Q: What does DFT (LDA) give for LaFe<sub>2</sub>AsN (#63) (-1% biaxial strain parallel to (100))?
A: The mean density of states in a window of roughly ±0.2 eV centred on E<sub>F</sub> is 0.580 states/eV per atom.

Task: estimate the DFT (LDA) result for ordered Sc<sub>0.375</sub>Ga<sub>0.25</sub>Al<sub>0.375</sub>N (#8).
Answer: m<sub>e</sub>* 0.69 m_0

Q: What does DFT-PBE give for ZnSiN<sub>2</sub> (#160) (keeping the ZnGeN<sub>2</sub> lattice)?
A: The lowest ω<sub>opt</sub>(Γ) (< 0 if imaginary) is 169.5 cm^-1.

Q: What does RPBE give for YAl2GaN4 (Cmmm) (+4.5% biaxial strain in the (010) plane)?
A: The directionally averaged hole effective mass (harmonic mean) is 0.717 m_0.

Q: What does DFT-PBEsol give for ordered Sr<sub>0.5</sub>Ca<sub>0.5</sub>GaHF<sub>4</sub> (#139) (+1% biaxial strain parallel to (100))?
A: The average volume per atom is 13.4 Å3/atom.

Task: estimate the DFT-PBE result for ordered Ge<sub>0.5</sub>Si<sub>0.5</sub>O<sub>2</sub> (#150) (+2% biaxial strain parallel to (0001)).
Answer: calculated minimum vertical band gap 3.894 eV

Q: What does GW (G0W0@PBE) give for ordered Hf<sub>0.75</sub>Zr<sub>0.25</sub>O<sub>2</sub> (#1) (+1.5% biaxial strain parallel to (001))?
A: The calculated band gap is 5.58 eV.

Task: estimate the PBEsol+D3 result for In<sub>6</sub>AlBN<sub>2</sub>P<sub>6</sub> (#44) (under uniaxial strain of +2.25% in the [010] direction).
Answer: calculated band gap 0.00 eV

Q: What does PBE+D3(BJ) give for S (#154) (under uniaxial strain of +1.5% in the [1-100] direction)?
A: The lowest ω<sub>opt</sub>(Γ) (< 0 if imaginary) is 131.6 cm^-1.

Q: What does DFT-PBEsol give for InNbC<sub>2</sub> (#186)?
A: The calculated minimum vertical band gap is 1.262 eV.

Q: What does PET-MAD-S 1.6 (machine-learned potential) give for STiO4 (Cmmm)?
A: The lowest ω<sub>opt</sub>(Γ) (< 0 if imaginary) is -598.8 cm^-1.

Task: estimate the SevenNet-l3i5+D3(BJ) (machine-learned potential) result for Ba<sub>2</sub>ZrSnO<sub>6</sub> (#123) (uniaxial [100] strain of +1%, laterally clamped).
Answer: E(ε) − E(0) 1.299 meV atom⁻¹ and axial stress under uniaxial loading (tensile positive) 2.749 GPa

Task: estimate the vdW-DF-cx result for antiperovskite Ca<sub>3</sub>PbO.
Answer: average volume per atom 22.3 Å3/atom
In experiments on it, the volume is 22.77 Å³/atom (diffraction).

Task: estimate the SevenNet-0+D3(BJ) (machine-learned potential) result for CdI2-type HfSe<sub>2</sub> ((0001) biaxial strain, ε<sub>∥</sub> = +1.5%, ε<sub>⊥</sub> = 0).
Answer: E(ε) − E(0) 4.359 meV atom⁻¹ and average in-plane stress (σ<sub>xx</sub> + σ<sub>yy</sub>)/2 (tensile > 0) 1.880 GPa

Task: estimate the DFT-PBEsol result for vacancy-ordered double perovskite Cs<sub>2</sub>TiCl<sub>6</sub>.
Answer: lowest ω<sub>opt</sub>(Γ) (< 0 if imaginary) 49.35 cm^-1

Q: What does DFT-PBEsol give for CdSbGaS<sub>4</sub> (#82)?
A: The average volume per atom is 24.5 Å3/atom.